Computed values

PdFe5 in #187, fixed PdNi5 cell; GGA-PBE; magnetic moment: 2.2 μB/atom
MnFeNiAl in #216; HSE; largest spin moment on one atom: 3.483 μB
PbZrO2Se in #123; GGA-PBE; volume: 19 Å³/atom
WSSe, free-standing 2D crystal, biaxial strain ε∥ = +1.6%; GGA-PBEsol; energy relative to the unstrained cell: 7.503 meV/atom; mean in-plane stress, positive in tension: 2.530 N/m
YCd3 in #225, P = 2 GPa; PET-OMat-S (machine-learned potential); lowest optical phonon at the zone centre (negative if imaginary): 100.6 cm⁻¹
trigonal Te, +2% strain applied along the [1-100] axis; PBE+D3(BJ); mean transverse strain: -0.529 %
AlVAs2Br2 in #119, (001) plane strained biaxially by +1%; GGA-PBEsol (remark: doubtful); strain normal to the (001) plane: -0.614 %
corundum-type Ti2O3 in #167; GGA-PBEsol; volume: 10 Å³/atom [experimental value: volume 10.44 Å³/atom (diffraction)]
IrNi2GeSi2 in #25, P = 4 GPa; r2SCAN+SOC; density of states within about 0.4 eV of the Fermi level: 0.247 states/eV per atom
HfZrTi2S8 in #10, fixed HfZrTi2Se8 cell; HSEsol; computed band gap: 1.3 eV
NaCuS in #129, (001) plane strained biaxially by +2%; LDA (remark: without LO-TO splitting); highest zone-center phonon: 280 cm-1
Dy3CoGaSe7 in #173; GGA-PBE; volume: 23 Å³/atom
InP in #194; PBE+D3(BJ); volume: 21 Å³/atom [experimental value: InP (F-43m): volume 25.03 Å³/atom (diffraction)]
SbI3 in #162; PET-OMat-S+D3(BJ) (machine-learned potential); volume: 41 Å³/atom [experimental value: SbI3 (R-3): volume 42.20 Å³/atom (diffraction)]
ZrRe2O8 in P-3m1; LDA; formation energy: -2.2 eV/atom
ordered GaP0.5As0.5 in #8; GW (G₀W₀@PBE); computed smallest direct gap: 1.634 eV [experimental value: GaP0.5As0.5 (alloy, F-43m): smallest direct gap 2.04 eV (polycrystal, 1e+17 carriers per cm³, 300 K, electroreflectance)]
GaAlO3 in #161, under biaxial strain of +1% in the (0001) plane, other dimensions fixed; PW91; computed band gap: 4.0 eV [experimental value: GaAlO3 (alloy, R-3c): band gap 6.45 eV (film, XPS energy-loss onset)]
TiPtPd2Si4 in Pm; GGA-PBE; volume: 15 Å³/atom
YNbO4 in #119; PET-MAD-S 1.6+D3(BJ) (machine-learned potential); volume: 15 Å³/atom [experimental value: YNbO4 (C2/c): volume 12.36 Å³/atom (diffraction)]
VRuO4 in #65, -1.2% strain applied along the [001] axis; GGA-PBE; lattice constant a: 6.601 Å; lattice constant b: 6.700 Å; lattice constant c: 2.765 Å; density: 5.866 g/cm³; mean distance to the nearest neighbour: 1.921 Å; shortest distance from V to its first shell of neighbours: 1.907 Å
Sr2CP2Cl2 in #12; LDA; lowest optical phonon at the zone centre (negative if imaginary): 42.06 cm⁻¹
Cu; GGA-PBEsol; volume: 11 Å³/atom [experimental value: volume 11.81 Å³/atom (diffraction)]
HfSSe, free-standing 2D crystal, biaxial strain ε∥ = +2.4%; r²SCAN; energy relative to the unstrained cell: 12.94 meV/atom; mean in-plane stress, positive in tension: 2.148 N/m
antifluorite Be2C, -0.75% strain applied along the [111] axis; HSE06@PBE; computed smallest direct gap: 5.024 eV
Pb2Sn8Se5Te5 in Cm, -2.4% biaxial strain in the (001) plane, other dimensions held; PET-MAD-S 1.6 (machine-learned potential); energy relative to the unstrained cell: 9.401 meV/atom; mean in-plane stress, positive in tension: -2.171 GPa
FePI in #31; r²SCAN; transverse speed of sound in a polycrystal: 3.167 km/s; elastic Debye temperature: 395.5 K
Mg2Pb in Fm-3m; AM05; volume: 27 Å³/atom [experimental value: volume 26.38 Å³/atom (293 K, diffraction)]
MgCd3S2Se2 in #156; GGA-PBEsol; bulk modulus: 56 GPa
BiFeTa2O8 in #8, +2% strain applied along the [010] axis; GGA-PBEsol; longest distance from O to its first shell of neighbours: 2.442 Å; mean transverse strain: -0.570 %
ordered Sn0.375Si0.625 in #160; PET-OMAD-S (machine-learned potential); bulk modulus: 63 GPa
Zr3Ta5C8 in #166, +1.6% axial strain along [0001] at fixed cross-section; GGA-PBEsol; density of states within about 0.4 eV of the Fermi level: 0.287 states/eV per atom; energy relative to the unstrained cell: 4.763 meV/atom; uniaxial stress, positive in tension: 8.382 GPa
SnSb7 in #160, -0.5% strain applied along the [11-20] axis; GGA-PBE; lattice constant c: 11.69 Å; density: 6.382 g/cm³; mean distance to the nearest neighbour: 2.933 Å; shortest distance from Sb to its first shell of neighbours: 2.919 Å; longest distance from Sb to its first shell of neighbours: 3.458 Å; mean transverse strain: 0.181 %